bismuth tantalate [I4_1/a, No. 88] / HISS / computed Eg (direct): 5.417 eV; vs observed: BiTaO4 (P-1): band gap = 3.06 eV (powder, UV-vis diffuse reflectance)
Ag2ZnSiS3Se [Cm], on the lattice of Ag2CdSiS3Se / PBEsol+SOC / computed Eg (direct): 0.633 eV
ordered Sc0.5In0.5N [R3m, No. 160], under uniaxial strain of +0.75% in the [0001] direction / vdW-DF-cx / computed Eg (direct): 1.370 eV
LiAgB2S4 [I-4, No. 82] / optB86b-vdW / computed Eg (direct): 2.532 eV
RbNbS2 [P-6m2], on the lattice of KNbS2 / r2SCAN meta-GGA / computed Eg (direct): 1.304 eV
Sc2InGaO6 [P-3m1, No. 164], pressure: 3 GPa / DD-r2SCANH / computed Eg (direct): 4.869 eV
AgBiSnS4 [Imma, No. 74] / DFT-LDA (remark: doubtful: the gap is so narrow that the bands may be crossed or inverted) / computed Eg (direct): 0.499 eV
Mg6S5Se [C2/m] / HSE06 hybrid DFT / computed Eg (direct): 3.622 eV
uzonite (tetraarsenic pentasulfide), pressure: 1 GPa / HSE06+D3(BJ) / computed Eg (direct): 2.640 eV
K2PdC2 [P-3m1, No. 164] / rMGGAC / computed Eg (direct): 1.620 eV; vs observed: smallest direct gap = 2.55 eV (powder, diffuse reflectance)
Zn7S6Se [R3m, No. 160] / HSEsol+SOC / computed Eg (direct): 2.478 eV
Al3As2Sb [I-4m2, No. 119], under biaxial strain of -1.5% in the (001) plane / WC / computed Eg (direct): 1.092 eV